First-principles data

Al3Co2Ni (space group P4/mmm) by LDA (remark: doubtful: it includes the strain energy of another functional's geometry) -> formation energy -0.65 eV/atom
Ru5Pt3 (space group Amm2) by HSEsol -> volume 13.6 Å³/atom
RhCoTa (space group C2/m), (001) biaxial strain, ε = -0.5% by r²SCAN -> density of states within about 0.2 eV of the Fermi level 0.687 states/eV per atom, energy relative to the unstrained cell 0.955 meV/atom, mean in-plane stress, positive in tension -2.317 GPa
CdNiCoMn (space group F-43m) by PBEsol -> elastic Debye temperature 356.0 K
ordered AlAs0.2Sb0.8 (space group R3m), [1-100] axis strained by +3%, remaining dimensions unchanged by HSE06 -> theoretical band gap 0.90 eV
Mn2Ta3 (space group R-3m) by r²SCAN -> density 14.41 g/cm³, mean distance to the nearest neighbour 2.598 Å, lattice constant a 4.362 Å, lattice constant c 13.70 Å, mean distance from the Mn site to its 8 nearest neighbours 2.659 Å
Bi2MgO6 (space group P4_2/mnm), (001) biaxial strain, ε = -1% by HSE06 -> theoretical band gap 1.25 eV; vs measured: unstrained Bi2MgO6 (trirutile, P42/mnm): band gap = 1.61 eV
WTi2 (space group I4/mmm), (001) biaxial strain, ε = +3% by EAM (force field) -> volume 17.2 Å³/atom
SnTi3 (space group Pmmn), lattice fixed to that of Ti3Al by PBEsol+SOC -> density of states within about 0.2 eV of the Fermi level 1.021 states/eV per atom
FeB-type TiSi (space group Pnma), +1% biaxial strain in the (001) plane, other dimensions held by LDA -> theoretical band gap 0.00 eV; vs measured: unstrained TiSi (Pnma): band gap = 0 eV (metallic, no gap)
Ga5InBa4Si2 (space group Imm2) by r²SCAN -> mean distance from In to its 3 nearest neighbours 2.623 Å
AlMn (space group Pm-3m) by HSE06 -> density of states within about 0.2 eV of the Fermi level 0.321 states/eV per atom, spin polarisation near the Fermi level -56.29 %, largest spin moment on one atom 3.900 μB; vs measured: AlMn (τ, P4/mmm): ordered moment = 1.94 μB (for Mn)
SrNi2Si2 (space group I4/mmm), -3.6% biaxial strain in the (001) plane by PBEsol -> lowest optical phonon at the zone centre (negative if imaginary) 154.9 cm⁻¹
L12 Pd3Ti, +1.5% uniaxial deformation along [111] by r²SCAN -> lattice constant a 3.903 Å, density 10.25 g/cm³, mean distance to the nearest neighbour 2.743 Å, shortest distance from Ti to its first shell of neighbours 2.743 Å, longest distance from Ti to its first shell of neighbours 2.777 Å, mean transverse strain -0.358 %; vs measured: unstrained Pd3Ti (Pm-3m): a = 3.82 Å (diffraction)
V4CrMo5 (space group Amm2) by PBEsol -> theoretical band gap 0.00 eV
Au4Pt (space group I4/m), (100) biaxial strain, ε = -0.75% by EAM (force field) -> lowest optical phonon at the zone centre (negative if imaginary) 76.54 cm⁻¹
In2Hf2N (space group R-3m), at 12 GPa by HSE06 -> theoretical band gap 0.00 eV
Rh7Nb (space group Fm-3m) by PBEsol -> bulk modulus 287 GPa
Ge3Se2S (space group P-1) by r2SCAN+rVV10 -> mean distance from S to its 3 nearest neighbours 2.421 Å
Ta3TeS (space group Cmcm) by r²SCAN (remark: doubtful: it includes the strain energy of another functional's geometry) -> formation energy -0.52 eV/atom
Ba3PCl3 (space group Pm-3m) by GLLB-SC -> theoretical band gap 2.46 eV
ordered GaTe0.5Se0.5 (space group P-6m2), -1.2% uniaxial deformation along [11-20] by HSE06+D3 -> theoretical smallest direct gap 1.102 eV, energy relative to the unstrained cell 1.216 meV/atom, uniaxial stress, positive in tension -1.018 GPa; vs measured: GaTe0.5Se0.5 (alloy, monoclinic, C2/m): band gap = 1.8 eV (nanostructure, photoluminescence)
CuAg2 (space group P4/nmm) by PBEsol -> lattice constant a 2.852 Å, lattice constant c 10.99 Å, density 10.38 g/cm³, mean distance to the nearest neighbour 2.653 Å
VZrTi2Ge2 (space group P-4m2) by SG4 -> density of states within about 0.2 eV of the Fermi level 0.866 states/eV per atom